{"compound": "Cu2SiTeSe2", "space_group": "Imm2, orthorhombic", "method": "HSE06 hybrid DFT", "computed E_g (direct) [eV]": 1.15, "bandgap calculated with spin–orbit coupling (SOC) [eV]": 0.89}
{"compound": "Ag2TiTeO6", "space_group": "R3, rhombohedral", "method": "HSE06 hybrid DFT", "computed E_g (direct) [eV]": 2.43}
{"compound": "MgBeTe2", "space_group": "I-42d", "method": "PBE0", "computed E_g (direct) [eV]": 3.50, "calculated density [g/cm^3]": 4.36, "energy relative to competing phases [meV/atom]": 40}
{"compound": "calcium monoaluminate", "space_group": "P2_1, monoclinic", "method": "HSE06 hybrid DFT", "computed E_g (direct) [eV]": 6.17}
{"compound": "Sb4Te3Se3", "space_group": "Cm, monoclinic", "method": "HSE06 hybrid DFT", "computed E_g (direct) [eV]": 0.32, "bandgap calculated with spin–orbit coupling (SOC) [eV]": 0.05, "observed": "Sb2Se1.5Te1.5 (alloy): optical gap = 0.09 eV (optical properties)"}
{"compound": "alpha-strontium carbodiimide", "space_group": "Pnma, orthorhombic", "method": "HSE06 hybrid DFT", "computed E_g (direct) [eV]": 5.56, "bandgap calculated with spin–orbit coupling (SOC) [eV]": 4.90}
{"compound": "Mg2C2AsP3", "space_group": "C2", "system": "no spin", "method": "HSE06 hybrid DFT", "computed E_g (direct) [eV]": 0.31, "calculated density [g/cm^3]": 3.26}
{"compound": "Sr2GdOsO6", "space_group": "C2/m", "method": "HSE06 hybrid DFT", "computed E_g (direct) [eV]": 2.35}
{"compound": "KCrUO6(NO3)", "space_group": "P2_1/c, monoclinic", "method": "HSE06 hybrid DFT", "computed E_g (direct) [eV]": 3.96}
{"compound": "barium magnesium tantalum oxide", "space_group": "P6_3/mmc, hexagonal", "method": "HSE06 hybrid DFT", "computed E_g (direct) [eV]": 5.18, "calculated density [g/cm^3]": 7.31, "energy relative to competing phases [meV/atom]": 26, "observed": "Ba3MgTa2O9 (perovskite, P-3m1): density = 7.637 g/cm³ (theoretical density from lattice constants)"}
{"compound": "Al2SeO6", "space_group": "Pnnm, orthorhombic", "method": "HSE06 hybrid DFT", "computed E_g (direct) [eV]": 4.86, "bandgap calculated with spin–orbit coupling (SOC) [eV]": 4.86}
{"compound": "weberite calcium pyroantimonate", "method": "HSE06 hybrid DFT", "computed E_g (direct) [eV]": 4.16, "calculated density [g/cm^3]": 5.19, "energy relative to competing phases [meV/atom]": -70}
{"compound": "BiCd2O2(AsO4)", "space_group": "Cmc2_1, orthorhombic", "method": "DFT (PBEsol)", "computed E_g (direct) [eV]": 2.00}
{"compound": "In2SeS", "space_group": "R3m", "method": "HSE06 hybrid DFT", "computed E_g (direct) [eV]": 1.37, "bandgap calculated with spin–orbit coupling (SOC) [eV]": 1.35}
{"compound": "LiSc(SeO4)2", "space_group": "I-4, tetragonal", "method": "HSE06 hybrid DFT", "computed E_g (direct) [eV]": 5.42}
{"compound": "Bi4ZrSi5O18", "space_group": "Pm, monoclinic", "method": "HSE06 hybrid DFT", "computed E_g (direct) [eV]": 5.17, "calculated density [g/cm^3]": 5.55, "energy relative to competing phases [meV/atom]": 60}
{"compound": "Hg3Cd8HfSe12", "space_group": "P1, triclinic", "method": "HSE06 hybrid DFT", "computed E_g (direct) [eV]": 1.29}
{"compound": "Ca2GaAlO5", "space_group": "Ima2, orthorhombic", "method": "HSE06 hybrid DFT", "computed E_g (direct) [eV]": 4.56, "bandgap calculated with spin–orbit coupling (SOC) [eV]": 4.56}
{"compound": "BaCaV4N8", "space_group": "P-31m, trigonal", "method": "HSE06 hybrid DFT", "computed E_g (direct) [eV]": 2.38}
{"compound": "wurtz-stannite AgCd2GaS4", "method": "HSE06 hybrid DFT", "computed E_g (direct) [eV]": 2.23, "bandgap calculated with spin–orbit coupling (SOC) [eV]": 2.22, "observed": "optical gap = 2.15 eV (orthorhombic, 300 K)"}
{"compound": "SmZn3P3", "space_group": "P6_3/mmc, hexagonal", "method": "HSE06 hybrid DFT", "remark": "4f levels left out", "computed E_g (direct) [eV]": 1.79}
{"compound": "Ag2HgSiS4", "space_group": "I-42m, tetragonal", "method": "HSE06 hybrid DFT", "computed E_g (direct) [eV]": 1.70, "bandgap calculated with spin–orbit coupling (SOC) [eV]": 1.53}
{"compound": "In2S3", "space_group": "R-3c", "method": "HSE06 hybrid DFT", "computed E_g (direct) [eV]": 1.70, "bandgap calculated with spin–orbit coupling (SOC) [eV]": 1.46, "calculated density [g/cm^3]": 4.89, "energy relative to competing phases [meV/atom]": 33, "observed": "In2S3 (I41/amd): band gap = 2.12 eV (powder, optical characterisation); In2S3 (β, I41/amd): smallest direct gap = 2.0 eV (300 K, optical), density = 4.613 g/cm³ (single crystal)"}
{"compound": "Sr4HfO6", "space_group": "R-3c, rhombohedral", "method": "HSE06 hybrid DFT", "computed E_g (direct) [eV]": 5.37, "bandgap calculated with spin–orbit coupling (SOC) [eV]": 5.31}